* TaMoB2 (Amm2): r2SCAN+SOC formation enthalpy -0.71 eV per atom
* Ni7 Rh1 (Fm3̄m, No. 225): DFT (LDA) net magnetization 0.57 Bohr magnetons per atom
* Rb2 S1 Sb2 Se1 Te2 (P1, No. 1): r2SCAN+SOC formation enthalpy -0.70 eV per atom
* Ir1 Rh1 (P4/mmm, No. 123): DFT-r2SCAN computed energy gap 0.00 eV
* Ba1 Ca3 Se4 (P4/mmm, No. 123), at 8 GPa: DD-RSH-CAM computed direct band gap 3.014 eV
* Sn2 Sr1 (I4₁/amd, No. 141): SevenNet-0 (machine-learned potential) (remark: without LO-TO splitting) highest phonon wavenumber at q = 0 (without LO–TO splitting) 149 cm⁻¹
* Si5C (P3m1), -1.6% biaxial strain in the (0001) plane: r2SCAN+rVV10 atomic volume 16.3 Å³ per atom
* Ga1 Si1 Sr1 (I4₁md, No. 109): DFT-PBEsol formation enthalpy -0.47 eV per atom
* Al2 Cd2 Se3 Te2 (P3̄m1, No. 164): HSE06+D3 mass density 5.207 g cm⁻³, average nearest-neighbor distance 2.546 angstrom, lattice parameter along the a axis 4.112 angstrom, cell length c 16.79 angstrom, mean bond length between the Cd site and its 6 nearest neighbours 2.819 angstrom
* Mo1 Nb1 P4 Ta2 (Pmm2, No. 25): DFT-PBEsol intrinsic resistivity at 300 K 22.1 μΩ-cm
* Cl4 Li2 Mg1 (Cmmm, No. 65): DFT-r2SCAN conduction-band effective mass 0.41 mₑ
* BaCuZnIn (R3m): PET-OMAD-S (machine-learned potential) G_Hill 13.79 GPa, polycrystalline Young's modulus (Hill) 37.41 GPa, elastic stiffness constant C11 73.91 GPa, elastic stiffness constant C12 40.97 GPa, elastic stiffness constant C13 25.41 GPa, elastic stiffness constant C33 64.30 GPa
* Ce1 Fe1 Ge3 (I4mm, No. 107), +1% uniaxial strain along [001]: DFT (LDA) computed energy gap 0.00 eV; vs measured: unstrained Ce1 Fe1 Ge3 (I4mm): band gap 0 eV (a metal, no gap)
* Ag1 Au3 Mg2 Y2 (I4mm, No. 107): DFT-r2SCAN (remark: without LO-TO splitting) highest phonon wavenumber at q = 0 (without LO–TO splitting) 228 cm⁻¹
* F6 In1 Na1 Sr1 (P312, No. 149): optB88-vdW softest optical mode frequency at q = 0 (negative if unstable) 54.98 cm⁻¹
* Hf1 S1 Se7 Sn3 (P3m1, No. 156): PET-OMat-S+D3(BJ) (machine-learned potential) softest optical mode frequency at q = 0 (negative if unstable) 15.83 cm⁻¹